AcLaCl6 (space group #147) was studied in r2SCAN+rVV10, where its ΔEf equals -2.9 eV per atom. SnLa2Se3 (space group #115) was studied in HSE06, where its calculated band gap Eg equals 0.3 eV. Tl4Cd3Mg7 (space group #146) was studied in r2SCAN, where its crystallographic density Dx equals 6.75 g/cm^3, its energy relative to competing phases equals 35 meV/atom, its energy of cohesion equals 1.72 eV per atom and its density of states at the Fermi level equals 0.34 per eV per atom. MnAgCsO3 (space group #51) was studied in r2SCAN+U (remark: the magnetic order is undecided), where its net spin moment equals 0.5 Bohr magnetons per atom. Within r2SCAN+rVV10, HoNaF4 (space group #143) is found to have a shear elastic modulus of 50 GPa and a Young's modulus (Y) of 127 GPa. BiLuO2Se (space group #11) was studied in r2SCAN+D4, where its ΔEf equals -2.2 eV per atom. Within r2SCAN+rVV10, CrNaBr3 (space group #161) is found to have a maximum local magnetic moment of 3.63 μB, a magnetisation μ0M of 0.36 T, an abs(P(EF)) of 100 % and an E(lowest non-FM order) − E(FM) of 18.1 meV per magnetic atom. Ba3Ca3P2S4 (space group P-62m) was studied in HSEsol, where its energy relative to competing phases equals 128 meV/atom. Within r2SCAN, In2BaGe6 (space group #10) is found to have a cell volume per atom of 26 Å^3/atom. Within r2SCAN+U, double perovskite WMnCa2O6 is found to have a maximum local magnetic moment of 4.20 μB, a magnetisation μ0M of 0.00 T and an E(lowest non-FM order) − E(FM) of -7 meV per magnetic atom. Measurements on WMnCa2O6 (P21/c) find an ordered moment of 4.91 μB (for Mn, 1.9 K, neutron powder diffraction). Ti2O3(SO4) (space group F222) was studied in HSE06, where its calculated band gap Eg equals 5.1 eV. Nb3LaO6 (space group #8) (gap: HSE06, wavelength: 589, thickness: 500) was studied in r2SCAN with independent particles and HSE06's gap, where its polarization anisotropy of the absorption onset equals 0.16 eV, its α(589 nm) equals 0.00 per μm, its maximum theoretical power conversion efficiency (PCE) of a solar absorber layer 500 nm thick equals 13.7 % and its ε∞ (IPA) equals 7.70. Within r2SCAN+rVV10, IrSeBr (space group R-3) (no spin) is found to have a ΔEf of -0.3 eV per atom. Within r2SCAN, Be2BP2 (space group #10) is found to have a crystallographic density Dx of 2.27 g/cm^3, an energy relative to competing phases of 338 meV/atom and an energy of cohesion of 4.14 eV per atom. Within r2SCAN+rVV10, V4Li2O11 (space group #12) is found to have a cell volume per atom of 11 Å^3/atom. Within PBE, Ge3B4O12 (space group #146) is found to have a calculated band gap Eg of 4.7 eV.